Calculated properties

Task: estimate the r2SCAN result for SnSi3C6 (space group Cm) (at 10 gigapascals) (remark: without LO-TO splitting).
Answer: highest zone-center phonon 1096 cm⁻¹

Task: estimate the M06-2X result for YSc2N3 (space group P2_1/m).
Answer: calculated band gap 3.55 eV

Task: estimate the OFR2 result for Au2CaGe2 (space group I4/mmm).
Answer: density of states within about 0.2 eV of the Fermi level 0.296 states/eV per atom

Q: What does EV93 give for TaNi6Sn (space group P4/mmm) (-1% biaxial strain in the (110) plane)?
A: The density of states within about 0.2 eV of the Fermi level is 0.557 states/eV per atom.

Task: estimate the r2SCAN result for Al3Rh2Ir (space group P4/mmm).
Answer: volume 13.3 Å³ per atom

Task: estimate the HSE06 result for SrCa5O6 (space group C2/m) (-1% biaxial strain in the (001) plane).
Answer: calculated band gap 5.17 eV

Q: What does HSE06 give for Rb3K3Hg3Te2Se (space group Imm2) (at 4 GPa)?
A: The calculated band gap is 2.56 eV.

Q: What does LDA give for InAu5 (space group R32)?
A: The density of states within about 0.2 eV of the Fermi level is 0.306 states/eV per atom.

Task: estimate the r2SCAN result for Al3InP2As2 (space group R3m) (under biaxial strain of +1% in the (0001) plane).
Answer: strain normal to the (0001) plane -0.505 %

Task: estimate the r2SCAN result for In2LiAsTe2 (space group I-4m2).
Answer: hole mass (harmonic mean over directions) 0.276 m_e

Task: estimate the PET-OMat-S (machine-learned potential) result for ZnSe (space group R3m) (+2% biaxial strain in the (0001) plane).
Answer: volume 24.3 Å³ per atom
In the lab, unstrained ZnSe (F-43m) shows a volume of 22.55 Å³/atom (diffraction).

Q: What does PET-OMat-S (machine-learned potential) give for YRu2P2 (space group I4/mmm) (+3.38% shear strain between [100] and [001])?
A: The energy relative to the unstrained cell is 4.768 meV/atom and the shear stress is 2.834 GPa.